DFT results

DFT (PBEsol) gives CaIr2SiGe in I4mm (remark: without LO-TO splitting) a highest-frequency Γ mode without LO–TO splitting of 416 1/cm.
DFT-LDA predicts that Cu8As(110) surface in I4/mmm (10.8 Å film) (remark: doubtful: it includes the strain energy of another functional's geometry) has a surface formation energy of 2.30 J/m².
HSE06 hybrid DFT gives cupric oxide in P42/mmc a V/N of 10.9 Å3/atom. Measurements on CuO (C2/c) find a volume of 10.13 Å³/atom (diffraction).
optPBE-vdW predicts that SrH4N2(001) surface in I41/amd (8.2 Å film) has a surface formation energy of 0.46 J/m².
PBEsol+SOC gives CoNi in C2/m a net spin moment of 1.15 μB/atom. As measured, Co0.5Ni0.5 (alloy, fcc, Fm-3m) has a saturation moment per atom of 1.173 μB (298 K).
N12 gives AuCuNi3Sn2(010) surface in Cm (9.8 Å film) an electron work function of 4.21 eV.
DD-RSH-CAM predicts that B substituting for Ga (site 1 of 3) in Ga2Al2PAs3 in Cm (25% B) has a calculated max. energy gap near EF of 1.896 eV and a calculated gap between the highest occupied and lowest unoccupied levels of 1.896 eV.
PBEsol+DMFT gives a neutral nickel vacancy defect in Heusler Ni2CuSb (32-atom cell) a max. long-lived d moment (PM state) of 0.058 Bohr magnetons and a largest equal-time local magnetic moment of any d shell of 0.935 Bohr magnetons.
PET-MAD-S 1.6 (machine-learned potential) predicts that FrCuAs in C2/m has a V/N of 31.9 Å3/atom.
SOGGA predicts that monoclinic niobium ditelluride in C2/m has an electronic density of states near the Fermi level (within about 0.4 eV) of 0.463 states/eV per atom.
DFT-LDA predicts that PbAtI in Cm has a formation energy from the elements of -0.83 eV atom⁻¹.
r2SCAN meta-GGA gives Ag3Zn3In(0001) surface in P63/m (4.6 Å film) a surface formation energy of 0.74 J/m².
PET-OMAD-S (machine-learned potential) gives Hf2NbC3 in I4/mmm a formation energy from the elements of -0.91 eV atom⁻¹.
DFT-LDA predicts that MgYNi2Si2(11-20) surface in P-3m1 (8.1 Å film) has an electronic density of states near the Fermi level (within about 0.2 eV) of 0.657 states/eV per atom.
HSE06 hybrid DFT predicts that gallium on the indium site (site 5 of 8) in In8N5P3 in Pm (1 in 16) has an electronic density of states near the Fermi level (within about 0.4 eV) of 0.051 states/eV per atom.
mTASK gives selenium on the aluminum site in 2H-silver aluminate (1 in 8) a calculated max. energy gap near EF of 1.812 eV and a calculated gap between the highest occupied and lowest unoccupied levels of 0.000 eV. Measurements on undoped AgAlO2 (β, cristobalite type) find a band gap of 2.95 eV.